| Crystal | Symmetry | System | lab value | Method | Remark | Result |
|---|---|---|---|---|---|---|
| AlH(CH₃)₂ + SiH₂Cl₂ → AlH₂(CH₃) + SiHCl₂CH₃ (gas-phase ligand exchange) | - | - | - | transition-state theory with Eckart tunneling on ωB97M-V//ωB97X-D3(BJ) | not checked against measurements | log10 of the rate constant in cm³ molecule⁻¹ s⁻¹ (100 °C, high-pressure limit) -25.7; log10 of the rate constant in cm³ molecule⁻¹ s⁻¹ (200 °C, high-pressure limit) -23.5; log10 of the rate constant in cm³ molecule⁻¹ s⁻¹ (300 °C, high-pressure limit) -22.1; log10 of the rate constant in cm³ molecule⁻¹ s⁻¹ (400 °C, high-pressure limit) -21.0 |
| Hf(OMe)4 adsorbed on Si(100)-(2×1), with one H on each dimer atom | - | associative (non-dissociative) adsorption at 0.85 nm⁻² | - | r2SCAN+rVV10 | - | shortest nonbonded distance from adsorbate Hf to surface H 2.94 Å; largest change in Hf-O bond length on adsorption 0.032 Å; largest change in C-O bond length on adsorption 0.015 Å |
| atomic B on the Al-terminated θ-CuAl2(001) surface | - | 1.4 B atoms per nm², energetically preferred site | - | rev-vdW-DF2 | - | largest displacement of a host atom 0.41 Å; strain energy of the host lattice 0.58 eV |
| Al₅W | P6₃22 | ideal stoichiometry | - | RPBE + transition-state theory with r2SCAN vibrations | the same calculation in r2SCAN missed its lab check on diffusion in compounds; a lower path may exist | Arrhenius activation energy at 300 °C of the net-transport (not tracer) diffusivity of whole formula units (along c) 4.83 eV; log10 of the net-transport (not tracer) diffusivity of whole formula units in cm²/s at 100 °C (along c) -63.5; log10 of the net-transport (not tracer) diffusivity of whole formula units in cm²/s at 300 °C (along c) -40.7; log10 of the net-transport (not tracer) diffusivity of whole formula units in cm²/s at 400 °C (along c) -34.4 |
| amorphous oxide with a metal composition of In:Ga:Zn = 5:1:6 | - | O atom (bonded to 2 In and 1 Zn; 1.93 Å from the defect) at interstitial H (charge -1; as a hydroxyl; nearest metals In at 2.6 Å, In at 2.7 Å, In at 2.7 Å, Zn at 2.8 Å and Ga at 2.9 Å) | - | HSE06 on r2SCAN geometries | such values missed their lab check; a learned potential made the glass; metals trap two of the electrons, and in HSE06 such forms are almost never as stable as charge +1; includes a lasting rearrangement of the glass | quadrupole coupling C_Q of ¹⁷O 3.88 MHz |
| α-quartz silicon(IV) oxide | - | C–H complex (C_O–Hᵢ), lowest formation energy configuration for each q | - | HSE06 | the supercell may bias an open shell's anisotropy; not checked against measurements | lowest principal value of the elastic dipole (positive if it expands the crystal) (charge 0) 0.0 eV; middle principal value of the elastic dipole (positive if it expands the crystal) (charge 0) 0.3 eV; highest principal value of the elastic dipole (positive if it expands the crystal) (charge 0) 5.9 eV |
| otherwise H-covered Ge(110) | - | band of the Si-C stretch of CH3 bonded to Si (mixed with the wag of SiH2 bonded to C and Ge; one mode per cell) at the reacting site after the step SiH3CH3(g) → SiH2CH3* + H* (at two bonded surface atoms (bare Ge and bare Ge)), 1.4 nm² cell | - | r2SCAN+rVV10 | not checked against measurements; this method's intensities are noisy on Si and Ge, and weak ones by twofold or more; the product may have lower forms | infrared intensity (per cell, field normal to the surface) 25 km/mol |
| gas-phase negative ion formation via e⁻ + NH₂Cl → NH₂ + Cl⁻ | - | - | - | B2GP-PLYP-D3(BJ)//ωB97X-D3(BJ) | not checked against measurements | thermochemical threshold energy at 0 K -1.07 eV |
| TaC | Fm-3m | - | - | r2SCAN | - | Bader charge of Ta (on the site beside 6 C) 1.95 e; Bader charge of C (on the site beside 6 Ta) -1.95 e |
| W native oxide, modeled as a-WO₃ with 4.1 OH/nm² | - | reaction MoCl5 → MoCl4* + Cl*, 1.46 nm² surface unit cell, gas-phase pressure of 10 Pa | - | transition-state theory on optB88-vdW//r2SCAN+rVV10 | r2SCAN+rVV10 missed its lab check on sticking probabilities; one patch of a glass that a learned potential made; the product can fall back, so it assumes a further step that takes 1 s; the saddle may be that of another motion; with estimated vibrations | log10 of the net rate per site in s⁻¹, ignoring competing reactions (150 °C) -3.1; log10 of the net rate per site in s⁻¹, ignoring competing reactions (250 °C) -3.5; log10 of the net rate per site in s⁻¹, ignoring competing reactions (350 °C) -5.1; log10 of the net rate per site in s⁻¹, ignoring competing reactions (450 °C) -6.3 |
| monoclinic HfO2 | P21/c | Ir on Hf's site, in its lowest form at each charge | - | DD-r2SCAN | the spin is unsure; not checked against measurements | lowest principal value of the elastic dipole (positive if it expands the crystal) (charge +1, Fermi level at the valence band top) -9.8 eV; middle principal value of the elastic dipole (positive if it expands the crystal) (charge +1, Fermi level at the valence band top) -8.9 eV; highest principal value of the elastic dipole (positive if it expands the crystal) (charge +1, Fermi level at the valence band top) -4.7 eV |
| CrB-type yttrium monosilicide | - | axis convention c < a < b | a = 4.251, b = 10.526, c = 3.826 Å (on the paper's own axes) | r2SCAN | - | lattice constant a 4.285 Å; lattice constant b 10.562 Å; lattice constant c 3.841 Å |